Calculated properties

Crystal; Space group; System; Method; Remark; Atomic volume [Å3/atom]; observed
tetragonal GeSiS4; P-4m2; -; SevenNet-l3i5+D3(BJ) (machine-learned potential); -; 21.6; -
monoclinic Ge5SiN8; Pm; -2% [001] uniaxial strain; MACE-MPA-0 (machine-learned potential); -; 12.2; -
delafossite RhCuO2; R-3m; (0001) plane strained biaxially by +2.4%; DFT-PBE; -; 12.4; unstrained RhCuO2 (R-3m): volume 11.71 Å³/atom (diffraction)
hexagonal trititanium aluminide; P63/mmc; -0.5% [0001] uniaxial strain; PET-OMAD-S (machine-learned potential); -; 16.1; unstrained Ti3Al (P63/mmc): volume 16.72 Å³/atom (300 K, diffraction)
monoclinic SnSi3O8; C2; -; SevenNet-0+D3(BJ) (machine-learned potential); -; 14.6; -
monoclinic ZnCdO2; Cm; ordering with P1 symmetry, 54% of pairs unlike; MACE-MPA-0 (machine-learned potential); -; 14.5; -
cubic GaMn3; Fm-3m; -; DFT-PBEsol; not the ground state; 11.3; -
monoclinic ZnHg2Te3; C2; +1% [100] uniaxial strain; DFT-PBE; -; 31.8; -
monoclinic AlGaIn3P2As3; Cm; -; rSCAN; -; 24.9; -
trigonal ZrHfBa2Te6; P-3m1; -; PET-OMat-S (machine-learned potential); -; 35.0; -
cubic zinc sulphide; -; -; WC; -; 19.2; volume 19.78 Å³/atom (diffraction)
trigonal Cu3MgO4; P3m1; -; MACE-MPA-0 (machine-learned potential); -; 11.8; -
monoclinic Ga4As3P; Cm; (001) plane strained biaxially by -1%; DFT (LDA); -; 21.3; -
rhombohedral cobalt iodide; R-3m; external pressure of 3 GPa; DFT (LDA); -; 23.8; -
orthorhombic HgSiN2; Pna21; external pressure of 2.5 GPa; SevenNet-l3i5 (machine-learned potential); -; 12.6; -
CaZn3O4; R3m; -; DFT-PBEsol; -; 13.1; -
monoclinic Mg3Ca3N4; P2/m; -; DFT-PBEsol; -; 15.8; -
orthorhombic W2SO9; Cmmm; external pressure of 3 GPa; SevenNet-l3i5 (machine-learned potential); -; 13.4; -
rhombohedral AlInSc2O6; R3; ordering with R3 symmetry, 100% of pairs unlike; MACE-MPA-0+D3(BJ) (machine-learned potential); -; 11.2; -
H2CoO2; P-3m1; -; rev-vdW-DF2; -; 7.7; -
hexagonal WTiCP; P-6m2; -0.5% [0001] uniaxial strain; PET-MAD-S 1.6 (machine-learned potential); -; 12.4; -
tetragonal Rh2FeO4; I41/amd; -; PBE+U; -; 11.7; -
Pt2ZnCoO4; P2/m; -3% biaxial strain in the (100) plane; PET-MAD-S 1.6 (machine-learned potential); -; 10.3; -
AlSb; F-43m; -0.8% biaxial strain in the (001) plane; MACE-MPA-0 (machine-learned potential); -; 29.7; unstrained AlSb (F-43m): volume 28.86 Å³/atom (diffraction)